Within rVV10, Ge3SSeTe4 (space group P3m1) is found to have an E_form of 0.01 eV/atom.
Within PET-MAD-S 1.6 (machine-learned potential), HfWAu8 (space group Cmmm, no. 65) (remark: without LO-TO splitting) is found to have a highest Γ-point phonon frequency of 166 cm-1.
Within PBEsol, AcHgO6I (space group P312) is found to have a mean electronic dielectric constant ε_∞ of 4.260, a static refractive index n(0) averaged over directions of 2.064 and an extraordinary minus ordinary refractive index of -0.156.
Within PET-MAD-S 1.6 (machine-learned potential), ZrPdAgSn (space group F-43m) is found to have a frequency of the lowest Γ-point optical mode (negative values denote imaginary frequencies) of 90.11 cm-1.
Within LDA, In3Al2N5 (space group Imm2, no. 44) (remark: doubtful: it includes the strain energy of another functional's geometry) is found to have an E_form of -0.78 eV/atom.
Zn4SeS2Te (space group I-4, no. 82) (biaxially strained by +2% in the (100) plane, cell otherwise fixed) was studied in HSE06, where its computed minimum vertical band gap equals 2.414 eV.
HgZn3S4 (space group P-4m2, no. 115) was studied in HSE06@PBE, where its computed minimum vertical band gap equals 2.256 eV.
HOF (space group P2_12_12_1, no. 19) (pressure: 4 GPa) was studied in HSE06+D3, where its computed band gap equals 6.44 eV.
TaMoRh6 (space group P-6m2) was studied in MS1, where its E_form equals -0.46 eV/atom.
Within LDA, MgLaScCd (space group F-43m, no. 216) (under uniaxial strain of +2% in the [100] direction, other dimensions fixed) is found to have a DOS within ~0.2 eV of E_F of 1.193 states/eV per atom, a ⟨v_F⟩ of 2.588 10⁵ m/s, a strain energy E_s of 3.081 meV/atom and a uniaxial stress (tension positive) of 1.813 GPa.
Within r2SCAN, NaBiTi2O6 (NBT) (space group P4mm, no. 99) is found to have a V/N of 12.6 Å3/atom.
CuNCO (space group P2_1/m, no. 11) was studied in r2SCAN+D3(BJ) (remark: doubtful), where its hole effective mass (harmonic mean over directions) equals 1.564 m_e.
Ti3Co (space group Immm, no. 71) (shear strain of +3% between the [100] and [001] directions) was studied in CHGNet 0.3.0 (machine-learned potential), where its frequency of the lowest Γ-point optical mode (negative values denote imaginary frequencies) equals -48.24 cm-1.
Within HSE06, GaB3Sb2As2 (space group Cm, no. 8) (ε_[010] = +2%, uniaxial) is found to have a computed minimum vertical band gap of 0.743 eV.
Within r2SCAN, MgCo2B2 (space group I4/mmm, no. 139) is found to have a ρ_0 × λ (∥ c) of 40.33 10⁻¹⁶ Ω m².
Within LDA, Si5Ge3 (space group Cm) is found to have a highest zone-center phonon frequency of the computed cell of 485.0 cm-1.
Cs3Bi3SeS5 (space group Cm, no. 8) was studied in r2SCAN, where its V/N equals 31.3 Å3/atom.
ZnAlPSe (space group R3m) was studied in rSCAN, where its electron effective mass m* equals 0.36 m_e.
Mg4ZnHgO6 (space group C2/m, no. 12) was studied in r2SCAN, where its electron effective mass m* equals 0.30 m_e.
Within LDA, Ga3AlNSb3 (space group Pmm2, no. 25) is found to have an E_form of 0.06 eV/atom.
Within PBEsol, KGaSi (space group P6_3/mmc, no. 194) is found to have a frequency of the lowest Γ-point optical mode (negative values denote imaginary frequencies) of 50.19 cm-1.
Within PBEsol, Ru2NiGa3 (space group P4/mmm, no. 123) is found to have a lattice parameter along the a axis of 2.990 Å, a lattice constant c of 8.663 Å, a density of 10.07 g/cm³, an average nearest-neighbor distance ⟨d_NN⟩ of 2.550 Å and an average distance from Ga to its 14 nearest neighbors of 2.730 Å.
Within PET-OMat-S (machine-learned potential), GdCuMnGe2 (space group I-4m2) is found to have an E_form of -0.47 eV/atom.
Within r2SCAN, Ag2NiSnS4 (space group Fmm2, no. 42) is found to have an E_form of -0.34 eV/atom.
orthorhombic CsPbBr3 (space group Pnma) (+1.6% uniaxial strain along [001]) was studied in r2SCAN, where its d_max from Br to its first coordination shell equals 3.256 Å and its average Poisson strain equals -0.437 %.
Li4AgAu3O4 (space group C2/m, no. 12) was studied in PBEsol, where its frequency of the lowest Γ-point optical mode (negative values denote imaginary frequencies) equals 45.69 cm-1.
CaMg2H6 (space group P4/mmm, no. 123) (biaxially strained by +1.6% in the (110) plane) was studied in r2SCAN+D3(BJ)-ATM, where its V/N equals 11.8 Å3/atom.
KAuC2 (space group P4_2/mmc, no. 131) (biaxially strained by -1.2% in the (001) plane) was studied in r2SCAN, where its strain energy E_s equals 5.301 meV/atom and its average in-plane normal stress (+ tensile, − compressive) equals -2.941 GPa.
Within LDA, Ti4AuAsO2 (space group P-6m2) is found to have a V/N of 12.6 Å3/atom.
Within MN12-SX, W3MoTe8 (space group P-6m2, no. 187) is found to have a computed band gap of 1.20 eV.
InS (indium monosulfide) (space group Pnnm, no. 58) (biaxially strained by +1.6% in the (001) plane) was studied in PBE0-1/3 (remark: doubtful: the result may owe much to the strain of another method's geometry), where its computed minimum vertical band gap equals 3.511 eV. In experiments on unstrained InS (orthorhombic, Pnnm), the smallest direct gap is 2.58 eV (single crystal, 10 K, optical absorption).
Within PET-OMat-S (machine-learned potential), VRuAgAu (space group Pmmm, no. 47) is found to have an E_form of 0.21 eV/atom.